At the PBE+D3(BJ) level, trigonal Se (P3221, no. 154) (-3.6% isotropic strain within the (10-10) plane) shows a cell volume per atom of 24.0 Å³ per atom. When unstrained Se (P3121) is measured, the volume is 26.10 Å³/atom (diffraction).